Computed values

Within DFT-PBEsol, BaPdIn in P6̄m2, No. 187 is found to have a second-order elastic constant C44 of 13.89 GPa, a free-carrier plasma energy averaged over all directions of 4.449 eV, a free-carrier plasma energy in the ab plane of 4.838 eV, a bare c-axis plasma frequency ω_p,c of 3.546 eV, an orientation-averaged ρλ product of 16.08 10⁻¹⁶ Ω m² and a basal-plane resistivity scaling figure of merit (ρ_0λ) of 14.91 10⁻¹⁶ Ω m².

NaAgCdSnO₄ in I4̄, No. 82 was studied in DFT-PBEsol, where its lowest Γ-point phonon frequency excluding acoustic modes (imaginary reported as negative) equals 34.83 cm^-1.

Within vdW-DF-cx, AlB₄N₃P₂ in R3m, No. 160 is found to have a m_e* of 0.41 m₀.

As measured, unstrained HfO2 (P21/c) has a volume of 11.53 Å³/atom (diffraction). Within DFT-PBEsol, t-HfO₂ (-3.6% biaxial strain in the (001) plane) is found to have a V/N of 10 Å³/atom.

TiNb₂TaC₄ in Pmmm, No. 47 was studied in PET-MAD-S 1.6 (machine-learned potential), where its lowest Γ-point phonon frequency excluding acoustic modes (imaginary reported as negative) equals 111.0 cm^-1.

Measurements on Li3Tl (Fm-3m) find a volume of 18.55 Å³/atom (diffraction). Within MS1, Li₃Tl in Fm3̄m, No. 225 is found to have a V/N of 18 Å³/atom.

VGe₂ in P6₂22, No. 180 was studied in DFT-HSE06, where its lowest Γ-point phonon frequency excluding acoustic modes (imaginary reported as negative) equals 110.2 cm^-1.

Within SevenNet-0 (machine-learned potential), MgZn₄Se₂Te₃ in I4̄m2, No. 119 is found to have a formation enthalpy of -0.7 eV/atom.

RbKPtC2 in P3m1 was studied in r2SCANh, where its theoretical VBM–CBM gap equals 1.7 eV.

Within rVV10, HfZrS₃Te in Cm, No. 8 (-0.75% biaxial strain in the (100) plane) is found to have a lowest Γ-point phonon frequency excluding acoustic modes (imaginary reported as negative) of 60.83 cm^-1.

Experiment gives Na2MgC2O6 (R-3) a volume of 10.52 Å³/atom (diffraction). Within DFT-r2SCAN, Na₂MgC₂O₆ in R3̄m, No. 166 is found to have a V/N of 10 Å³/atom.

Within PBEsol+D3, Mg₂CuGaSe₄ in I4̄2m, No. 121 (remark: doubtful: it includes the strain energy of another functional's geometry) is found to have a formation enthalpy of -0.8 eV/atom.

MgAgZn in Imma was studied in DFT-r2SCAN, where its cell parameter a equals 5.142 angstrom, its cell parameter along the b axis equals 5.462 angstrom, its c equals 7.430 angstrom, its density equals 6.289 g/cc and its mean nearest-neighbour (NN) spacing equals 2.754 angstrom.

Within DFT-r2SCAN, Lu₂RuP in Amm2, No. 38 is found to have a density of states N(E) averaged over approximately E_F ± 0.2 eV of 0.480 states/eV per atom, an average Fermi velocity of 3.668 10⁵ m/s, a free-carrier plasma energy averaged over all directions of 3.105 eV and an orientation-averaged ρλ product of 22.12 10⁻¹⁶ Ω m².

SrCu₂F₆ in P3̄1m, No. 162 (on the lattice of SrNi2F6) was studied in DFT-r2SCAN, where its theoretical VBM–CBM gap equals 0.0 eV.

Within r2SCAN+rVV10, SnMoS₂Se₂ in P6̄m2, No. 187 is found to have a lowest Γ-point phonon frequency excluding acoustic modes (imaginary reported as negative) of -47.78 cm^-1.

Within DFT-HSE06, K₂Cd₂SnTe₄ in C2/m, No. 12 is found to have a theoretical VBM–CBM gap of 1.5 eV.

Lu2Tl2SSe3 in P3m1 was studied in ωB97X, where its theoretical VBM–CBM gap equals 5.3 eV.

Within DFT-HSE06, K2MnCl4Br2 in I4/mmm (+2.4% biaxial strain in the (001) plane, other dimensions held) is found to have a lowest Γ-point phonon frequency excluding acoustic modes (imaginary reported as negative) of -32.52 cm^-1.

Al₂SiTe in I4̄2d, No. 122 was studied in DFT-PBEsol (remark: without LO-TO splitting), where its highest Γ-point phonon frequency equals 464 cm^-1.

Zr₃Ni in P4/mmm, No. 123 was studied in MACE-MPA-0 (machine-learned potential), where its modulus of rigidity (Hill average) equals 34.46 GPa, its Hill-averaged Young's modulus equals 93.41 GPa, its second-order elastic constant C11 equals 164.2 GPa, its second-order elastic constant C12 equals 64.38 GPa, its second-order elastic constant C13 equals 91.83 GPa and its second-order elastic constant C33 equals 145.1 GPa.

CeCoGe₃ in I4mm, No. 107 (+1% uniaxial strain along [100]) was studied in DFT-PBEsol, where its density of states N(E) averaged over approximately E_F ± 0.2 eV equals 1.283 states/eV per atom, its energy relative to the unstrained structure equals 0.876 meV atom⁻¹ and its uniaxial tensile stress (negative in compression) equals 1.599 GPa.

ZrSn₃S₈ in R3̄m, No. 166 was studied in DFT (LDA), where its theoretical VBM–CBM gap equals 0.3 eV.

Within DFT-HSE06, Ta₂Ti₃Mn in R3̄m, No. 166 is found to have a lowest Γ-point phonon frequency excluding acoustic modes (imaginary reported as negative) of 130.8 cm^-1.

Within GFN1-xTB (tight binding), Si2CGe in Pmm2 (-0.75% uniaxial strain along [010]) is found to have a density of states N(E) averaged over approximately E_F ± 0.2 eV of 0.107 states/eV per atom, an energy relative to the unstrained structure of 0.321 meV atom⁻¹ and a uniaxial tensile stress (negative in compression) of -0.953 GPa.

Cs₅H₃F₂ in C2/m, No. 12 was studied in DFT-PBEsol, where its m_e* equals 0.62 m₀.

In₄Te₃ in R3̄m, No. 166 was studied in DFT-PBEsol (remark: without LO-TO splitting), where its highest Γ-point phonon frequency equals 121 cm^-1.

Within PBEsol+DMFT, V₂In in I4/mmm, No. 139 (+3% uniaxial strain along [001]) is found to have a theoretical VBM–CBM gap of 0.0 eV.

Hg₄SSeTe₂ in I4̄2m, No. 121 was studied in WC (remark: doubtful: it includes the strain energy of another functional's geometry), where its formation enthalpy equals -0.2 eV/atom.

Within DFT-PBEsol, CuNiGe4 in R-3m is found to have a lowest Γ-point phonon frequency excluding acoustic modes (imaginary reported as negative) of 61.83 cm^-1.

Within r2SCAN+D3(BJ), NaLiBF₅ in C2/c, No. 15 is found to have a m_e* of 0.66 m₀.

Fe3GaSi2 in P6/mmm (+0.8% biaxial strain in the (0001) plane) was studied in PET-OMat-S (machine-learned potential), where its V/N equals 14 Å³/atom.